Computed values

monoclinic Ge₂Na₂S₆Zn (Cc) | OFR2 | calculated least direct gap: 2.44 eV; vs experimental value: band gap 3.25 eV
pyrochlore yttrium dititanate | r2SCAN+rVV10 (remark: the highest of several) | LO phonon at Γ: 740 cm⁻¹
PbCrO4 (P21/c), on the r2SCAN structure | r2SCAN0 | calculated least direct gap: 3.83 eV; vs experimental value: band gap 2.3 eV
monoclinic AuI₃Rb (C2/m) | HSE06 hybrid DFT | lattice constant a: 13.313 Å | lattice constant b: 7.981 Å | lattice constant c: 9.314 Å | cell angle β: 115.11 degrees; vs experimental value: a = 13.447, b = 7.873, c = 8.767 Å (single crystal, 200 K, single-crystal X-ray diffraction, on the paper's own axes)
tetragonal Ge₂Hf₃ (P4/mbm) | r2SCAN+D3 | formation energy: -0.80 eV per atom
orthorhombic Ba₂BiInS₅ (Cmc2₁) | r2SCAN0 | calculated least direct gap: 3.74 eV
orthorhombic AuCdCsS₂ (Cmme) | GGA-PBEsol | volume: 27.5 Å³ per atom; vs experimental value: volume 27.93 Å³/atom (diffraction)
Fe2MnGa (Fm-3m) | GGA-PBEsol | volume: 11.0 Å³ per atom
monoclinic GeK₄P₄S₁₂ (C2/c), geometry from r2SCAN plus rVV10 nonlocal correlation | PBE0 | calculated band gap: 3.88 eV; vs experimental value: GeK4P4S12 (monoclinic): band gap 3.0 eV (single crystal)
gamma-Ge3N4 (Fd-3m), on the r2SCAN structure | G0W0 from PBE | calculated least direct gap: 3.44 eV
monoclinic AsK₃Se₁₁Ta₂ (Cc), geometry from r2SCAN plus rVV10 nonlocal correlation | r2SCAN0 | calculated band gap: 2.78 eV
NaCl-type barium sulfide | SCAN | elastic constant C33: 101 GPa | elastic constant C44: 18.8 GPa | elastic constant C66: 18.8 GPa
orthorhombic SiSe2 (Ibam) | HSEsol | calculated least direct gap: 2.94 eV
NaClO3 (P213) | HSEsol | formation energy: -0.71 eV per atom; vs experimental value: formation enthalpy -365.8 kJ/mol (298.15 K, National Bureau of Standards evaluation of thermochemical measurements)
orthorhombic V₂C (divanadium carbide) (Pbcn) | MS2 | formation energy: -0.50 eV per atom; vs experimental value: V2C (phase not stated): formation enthalpy -146 kJ/mol (298 K)
CuSiO₃·H₂O dioptase | PBE0 | bulk modulus: 99 GPa
orthorhombic KO₆Te₂Y (Pnma) | PBE0 | volume: 18.1 Å³ per atom; vs experimental value: volume 17.39 Å³/atom (298 K, diffraction)
B1 cadmium oxide | r2SCAN+rVV10 (remark: without LO-TO splitting) | highest zone-center phonon: 275 cm⁻¹; vs experimental value: highest zone-centre phonon 262 cm⁻¹ (rocksalt, infrared measurements)
InSb (indium antimonide), geometry from r2SCAN plus rVV10 nonlocal correlation | CAM-B3LYP | calculated band gap: 2.31 eV; vs experimental value: band gap 0.18 eV (cubic, 300 K)
ZnO (zinc oxide) | vdW-DF3-opt2 | longitudinal speed of sound: 5.85 km/s | transverse speed of sound: 2.69 km/s | Debye temperature: 393 K; vs experimental value: longitudinal speed of sound 6350 m/s, transverse speed of sound 2.95 km/s (zincite), Debye temperature 416 K (wurtzite, extrapolated to 0 K)
cobalt triphosphide skutterudite | GGA-PBE | elastic constant C33: 316 GPa | elastic constant C44: 112 GPa | elastic constant C66: 112 GPa
trigonal Ce₂O₃ (cerium(III) oxide) (P3̄m1) | GGA-PBEsol | formation energy: -3.31 eV per atom; vs experimental value: formation enthalpy -1800 kJ/mol, or -3.8 eV/atom (298 K)
tetragonal rutile tin dioxide | PBEsol, at 300 K with vibrations, on the crystal relaxed again in that | volume: 12.3 Å³ per atom; vs experimental value: volume 11.91 Å³/atom (diffraction)
rock-salt CaS (Fm-3m) | AM05 (remark: without LO-TO splitting) | highest zone-center phonon: 223 cm⁻¹; vs experimental value: highest zone-centre phonon 229 cm⁻¹ (single crystal, infrared reflection)